DFT results

PBEsol+SOC run on Ru₂NiAl (P4/mmm) finished: calculated band gap = 0.00 eV
SevenNet-0 (machine-learned potential) run on CeFe₂Al₃ (P6/mmm) (remark: not the ground state) finished: formation energy = -0.38 eV/atom
HSE06+D3 run on GeCl2Br2 (C2/c), at 3 GPa finished: longest distance from Cl to its first shell of neighbours = 2.113 Å, change in volume = -25.14 %
hybrid DFT (HSE06) run on AgCuHgGeTe₄ (I4̄), +1.6% uniaxial strain along [110] finished: calculated smallest direct gap = 0.163 eV
DFT (LDA) run on beta-cristobalite SiO₂ (Fd3̄m) finished: volume = 16.8 Å³/atom; vs expt.: volume = 15.04 Å³/atom (diffraction)
MS1 run on HfSn₂Te₆ (C2/m) finished: calculated band gap = 0.00 eV
hybrid DFT (HSE06) run on Al2PAs (P4/mmm) finished: calculated band gap = 0.00 eV
DFT (PBEsol) run on SrCrF₆ (R3̄m) finished: net magnetic moment = 0.25 μB/atom
DFT (PBEsol) run on Ag₂MnGeSe₄ (I4̄2m) finished: density of states within about 0.2 eV of the Fermi level = 0.157 states/eV per atom, spin polarisation near the Fermi level = 33.67 %, shear modulus (Hill average) = 13.99 GPa, Young's modulus (Hill average) = 38.79 GPa, elastic constant C11 = 65.81 GPa, elastic constant C12 = 51.60 GPa
DFT (r2SCAN) run on WAu₄ (R3̄m) finished: calculated band gap = 0.00 eV
hybrid DFT (HSE06) run on PtSi2O4 (P21/c), -3% uniaxial strain along [100], other dimensions held finished: calculated band gap = 2.11 eV
DFT (LDA) run on Fe₅Pb (P3̄m1), spins ferromagnetic finished: net magnetic moment = 1.90 μB/atom